| Formula | Symmetry | Case | Functional | Remark | Result | experiment |
|---|---|---|---|---|---|---|
| NaPF₆ | R3̄ | - | DFT (PBEsol) | - | mean electronic relative permittivity 1.781; long-wavelength refractive index (mean over directions) 1.335; birefringence (extraordinary less ordinary index) 0.000 | - |
| wurtzite ZnO | P6₃mc | - | DFT (PBEsol) | doubtful | mean electronic relative permittivity 5.704 | electronic permittivity 3.7 (wurtzite, 298 K) |
| marcasite FeS2 | Pnnm | +1.5% biaxial strain in the (001) plane | DFT (PBE) | doubtful | mean electronic relative permittivity 21.39; long-wavelength refractive index (mean over directions) 4.625 | unstrained FeS2 (Pa-3): electronic permittivity 19.8 (298 K), refractive index 3.07 |
| ordered Ga₀.₂₅Al₀.₇₅As | Amm2 | +1.5% axial strain in the [100] direction | DFT (PBEsol) | doubtful: the k-mesh, or the interpolation on it, may be too coarse | mean electronic relative permittivity 10.59 | - |
| Al₃BN₄ | P4̄3m | - | DFT (PBE) | - | mean electronic relative permittivity 4.836; long-wavelength refractive index (mean over directions) 2.199; birefringence (extraordinary less ordinary index) 0.000 | - |
| Co₂TiZrAs₂ | P4̄m2 | - | BLYP | doubtful | mean electronic relative permittivity 19.99; long-wavelength refractive index (mean over directions) 4.471 | - |
| MoWS₂Se₂ | P6̄m2 | +0.5% (0001) biaxial strain | PBE+D3(BJ) | doubtful | mean electronic relative permittivity 13.36 | - |
| zinc-blende AlP | F-43m | on the lattice of GaP | DFT (PBE) | - | mean electronic relative permittivity 8.154; long-wavelength refractive index (mean over directions) 2.856; birefringence (extraordinary less ordinary index) 0.000 | unstrained AlP (F-43m): electronic permittivity 7.5 (300 K); unstrained AlP (zincblende, F-43m): refractive index 3 (300 K) |
| BiLiO₃ | R3c | - | DFT (PBEsol) | doubtful | mean electronic relative permittivity 6.779; long-wavelength refractive index (mean over directions) 2.604 | - |
| zincblende GaP | - | - | r2SCAN+D3(BJ)-ATM | - | mean electronic relative permittivity 9.309; long-wavelength refractive index (mean over directions) 3.051; birefringence (extraordinary less ordinary index) 0.000 | electronic permittivity 9.1 (300 K), refractive index 3.02 |
| zincblende AlSb | - | -3% axial strain in the [111] direction | DFT (PBE) | doubtful | mean electronic relative permittivity 12.04 | unstrained AlSb (cubic, F-43m): electronic permittivity 10.24 |
| rutile (TiO₂) | - | +1% axial strain in the [001] direction | DFT (PBEsol) | - | mean electronic relative permittivity 8.030; long-wavelength refractive index (mean over directions) 2.834 | unstrained TiO2 (rutile, P42/mnm): electronic permittivity 7.3 (square of refractive index), refractive index 2.7 (visible) |
| ordered Mg₀.₂₅Zn₀.₇₅O | Pmm2 | -3% (001) biaxial strain | DFT (PBEsol) | doubtful | mean electronic relative permittivity 4.477; long-wavelength refractive index (mean over directions) 2.116 | - |
| ordered Sc₀.₅In₀.₅N | R3̄m | - | PBE+D2 | - | mean electronic relative permittivity 8.967 | - |
| ZnSrPF | P4/nmm | - | DFT (PBE) | doubtful | mean electronic relative permittivity 7.237; long-wavelength refractive index (mean over directions) 2.690 | - |
| ZrSiC₂ | R3m | - | DFT-LDA | doubtful | mean electronic relative permittivity 14.84; long-wavelength refractive index (mean over directions) 3.853 | - |
| zinc-blende ZnS | F-43m | - | r2SCAN meta-GGA | - | mean electronic relative permittivity 5.431; long-wavelength refractive index (mean over directions) 2.330; birefringence (extraordinary less ordinary index) 0.000 | electronic permittivity 5.07 (zincblende), refractive index 2.26 (zincblende, at 3000 nm); ZnS (wurtzite, P63mc): size of the birefringence 0.004 (single crystal, at 1400 nm) |
| GaScAs₂ | P3m1 | - | DFT (PBEsol) | doubtful | mean electronic relative permittivity 12.23; long-wavelength refractive index (mean over directions) 3.497 | - |
| CdK₄P₂ | R3̄m | - | DFT (PBEsol) | doubtful | mean electronic relative permittivity 4.983; long-wavelength refractive index (mean over directions) 2.232 | - |
| BAlNP | R3m | - | DFT-LDA | - | mean electronic relative permittivity 7.203 | - |
| InAl2N3 | P3m1 | - | DFT (PBEsol) | doubtful | mean electronic relative permittivity 5.740; long-wavelength refractive index (mean over directions) 2.396 | - |
| Al₄P₂AsSb | Pmm2 | - | DFT (PBEsol) | doubtful | mean electronic relative permittivity 9.775 | - |
| ordered Cd₀.₅Zn₀.₅Se | R3m | cell parameters taken from MgZnSe₂ | DFT (PBEsol) | doubtful | mean electronic relative permittivity 7.909; long-wavelength refractive index (mean over directions) 2.812 | - |
| 3C-SiC | F4̄3m | +0.75% (110) biaxial strain | DFT (PBEsol) | - | mean electronic relative permittivity 7.147; long-wavelength refractive index (mean over directions) 2.673 | unstrained SiC (3C, F-43m): electronic permittivity 6.52 (300 K); unstrained SiC (zincblende, F-43m): refractive index 2.6 |